Q: What does DFT (PBEsol) give for BiAgPI (R3m, rhombohedral) (remark: without LO-TO splitting)?
A: The highest phonon wavenumber at q = 0 (without LO–TO splitting) is 246 cm-1.

Task: estimate the SevenNet-l3i5 (machine-learned potential) result for Na2KCl3 (Immm, orthorhombic) (remark: without LO-TO splitting).
Answer: highest phonon wavenumber at q = 0 (without LO–TO splitting) 190 cm-1

Task: estimate the PBE+D3 result for rock-salt strontium sulfide (remark: without LO-TO splitting).
Answer: highest phonon wavenumber at q = 0 (without LO–TO splitting) 180 cm-1
Experiment gives SrS (Fm-3m) a zone-centre TO phonon of 185 cm⁻¹.

Q: What does MACE-MPA-0+D3(BJ) (machine-learned potential) give for Hf3Zr2Se10 (P-3m1) (remark: without LO-TO splitting)?
A: The highest phonon wavenumber at q = 0 (without LO–TO splitting) is 231 cm-1.

Task: estimate the PET-OMat-S (machine-learned potential) result for YPb3 (Pm-3m) (remark: without LO-TO splitting).
Answer: highest phonon wavenumber at q = 0 (without LO–TO splitting) 111 cm-1

Task: estimate the rigid-ion Morse (force field) result for ordered Sn0.5Si0.5O2 (Pmma, orthorhombic) (remark: without LO-TO splitting).
Answer: highest phonon wavenumber at q = 0 (without LO–TO splitting) 1031 cm-1

Q: What does DFT (PBE) give for ordered PbSe0.5Te0.5 (P3m1, trigonal) (remark: without LO-TO splitting)?
A: The highest phonon wavenumber at q = 0 (without LO–TO splitting) is 114 cm-1.

Q: What does DFT-LDA give for a free-standing 2D crystal of ordered In0.5Ga0.5Te (remark: without LO-TO splitting)?
A: The highest phonon wavenumber at q = 0 (without LO–TO splitting) is 252 cm-1.

Task: estimate the DFT (PBEsol) result for tellurium-I (remark: without LO-TO splitting).
Answer: highest phonon wavenumber at q = 0 (without LO–TO splitting) 126 cm-1
In experiments on it, the highest zone-centre phonon is 142 cm⁻¹ (crystalline tellurium, Raman scattering).

Task: estimate the DFT (PBEsol) result for ordered YSc0.5In0.5N2 (P2/m, monoclinic) ((001) biaxial strain, ε = -0.8%) (remark: without LO-TO splitting).
Answer: highest phonon wavenumber at q = 0 (without LO–TO splitting) 581 cm-1

Task: estimate the DFT-LDA result for zirconium nitride (F-43m, cubic) (remark: without LO-TO splitting).
Answer: highest phonon wavenumber at q = 0 (without LO–TO splitting) 502 cm-1

Task: estimate the PET-OMAD-S (machine-learned potential) result for ordered In0.5Ga0.5P0.5As0.5 (P3m1, trigonal) (at p = 4 GPa) (remark: without LO-TO splitting).
Answer: highest phonon wavenumber at q = 0 (without LO–TO splitting) 333 cm-1

Task: estimate the SevenNet-l3i5 (machine-learned potential) result for aluminum niobate (P2/c, monoclinic) (remark: without LO-TO splitting).
Answer: highest phonon wavenumber at q = 0 (without LO–TO splitting) 798 cm-1

Task: estimate the DFT (PBE) result for iridium monosilicide (P2_13, cubic) (remark: without LO-TO splitting).
Answer: highest phonon wavenumber at q = 0 (without LO–TO splitting) 339 cm-1

Q: What does PET-OMat-S (machine-learned potential) give for TiSiC2 (P3m1, trigonal) (+2% biaxial (0001) strain at constant perpendicular cell length) (remark: without LO-TO splitting)?
A: The highest phonon wavenumber at q = 0 (without LO–TO splitting) is 692 cm-1.

Q: What does DFT-LDA give for WMo (Cmmm) (+1.5% biaxial strain in the (010) plane) (remark: without LO-TO splitting)?
A: The highest phonon wavenumber at q = 0 (without LO–TO splitting) is 244 cm-1.